crystal	symmetry	case	functional	remark	volume [Å³ per atom]	measured
ordered Na<sub>0.5</sub>Li<sub>2.5</sub>Sb	P3m1, No. 156	-	PBEsol	-	21	-
Hf<sub>2</sub>TiS<sub>3</sub>Se<sub>3</sub>	Cm, No. 8	(001) biaxial strain, ε = +0.75%	PET-MAD-S 1.6+D3(BJ) (machine-learned potential)	-	23	-
Ti<sub>2</sub>NiAl<sub>5</sub>	P2, No. 3	-	EAM (force field)	-	16	-
VO2	Pmc21	-	MACE-MPA-0 (machine-learned potential)	not the ground state	11	VO2 (P21/c): volume = 9.84 Å³/atom (diffraction)